{"formula": "Zn5SSe2Te2", "sg": "I4mm", "xc": "HSE06", "electronic DOS in a window of about ±0.2 eV centered on the Fermi energy [states/eV per atom]": 0.130}
{"formula": "MnSn2 (manganese distannide)", "sg": "#123", "xc": "HSE06", "remark": "not the ground state", "electronic DOS in a window of about ±0.2 eV centered on the Fermi energy [states/eV per atom]": 0.471, "spin polarization near E_F [%]": -9.10, "largest atomic spin magnetic moment [μ_B]": 4.347, "expt.": "MnSn2 (I4/mcm): ordered moment = 2.33 μB (for Mn, neutron diffraction)"}
{"formula": "NiAs-type IrSn", "sg": "P63/mmc", "case": "at 1.5 GPa", "xc": "optB86b-vdW", "electronic DOS in a window of about ±0.2 eV centered on the Fermi energy [states/eV per atom]": 0.387, "average Fermi velocity [10⁵ m/s]": 7.851}
{"formula": "ZnMnV", "sg": "#107", "xc": "HSE06", "electronic DOS in a window of about ±0.2 eV centered on the Fermi energy [states/eV per atom]": 0.223, "average Fermi velocity [10⁵ m/s]": 2.862, "VRH shear modulus G [GPa]": 107.0, "Young's modulus (Voigt–Reuss–Hill average) [GPa]": 266.6, "c11 [GPa]": 352.1, "c12 [GPa]": 122.7}
{"formula": "Ir2HfSc", "sg": "#65", "xc": "optB88-vdW", "electronic DOS in a window of about ±0.2 eV centered on the Fermi energy [states/eV per atom]": 0.533, "average Fermi velocity [10⁵ m/s]": 5.118}
{"formula": "InSbTe4", "sg": "#12", "xc": "optB88-vdW", "electronic DOS in a window of about ±0.2 eV centered on the Fermi energy [states/eV per atom]": 0.644}
{"formula": "ScCaS2", "sg": "#194", "case": "at the lattice parameters of CaYS2", "xc": "PBEsol", "electronic DOS in a window of about ±0.2 eV centered on the Fermi energy [states/eV per atom]": 0.478}
{"formula": "Ba2Co2RhAuB4", "sg": "C222", "xc": "vdW-DF3-opt2", "electronic DOS in a window of about ±0.2 eV centered on the Fermi energy [states/eV per atom]": 0.430}
{"formula": "ZnLiRbF6", "sg": "#149", "case": "uniaxially strained by +1.5% along [0001], zero transverse strain", "xc": "LDA", "remark": "doubtful: the average over energy may be far from the value at the Fermi level itself, and can even change the other way", "electronic DOS in a window of about ±0.2 eV centered on the Fermi energy [states/eV per atom]": 1.243}
{"formula": "MoAlSiN", "sg": "#186", "xc": "HSE06", "electronic DOS in a window of about ±0.2 eV centered on the Fermi energy [states/eV per atom]": 0.357}
{"formula": "MoRu4Nb", "sg": "#187", "case": "at the lattice parameters of NbW4Mo", "xc": "r²SCAN+rVV10", "remark": "doubtful: the average over energy may be far from the value at the Fermi level itself, and can even change the other way", "electronic DOS in a window of about ±0.2 eV centered on the Fermi energy [states/eV per atom]": 0.503}
{"formula": "La3Ga2", "sg": "I4/mmm", "case": "on the lattice of La3Cd2", "xc": "r²SCAN+SOC", "electronic DOS in a window of about ±0.2 eV centered on the Fermi energy [states/eV per atom]": 1.213}
{"formula": "NbTiGe", "sg": "#189", "xc": "HSE06", "electronic DOS in a window of about ±0.2 eV centered on the Fermi energy [states/eV per atom]": 0.413}
{"formula": "SnSiC", "sg": "#44", "case": "at the lattice parameters of GeSiC", "xc": "vdW-DF-cx", "electronic DOS in a window of about ±0.2 eV centered on the Fermi energy [states/eV per atom]": 0.173}
{"formula": "HfSeTe", "sg": "#156", "case": "+3.6% axial strain in the [11-20] direction", "xc": "rVV10", "electronic DOS in a window of about ±0.2 eV centered on the Fermi energy [states/eV per atom]": 0.225, "elastic strain energy [meV/atom]": 7.927, "σ (uniaxial, tension positive) [GPa]": 2.574}
{"formula": "GeSi7C2", "sg": "R3m", "case": "-3% biaxial strain in the (0001) plane, other dimensions held", "xc": "PBEsol", "electronic DOS in a window of about ±0.2 eV centered on the Fermi energy [states/eV per atom]": 0.168, "elastic strain energy [meV/atom]": 20.21, "average in-plane stress (tensile positive) [GPa]": -6.836}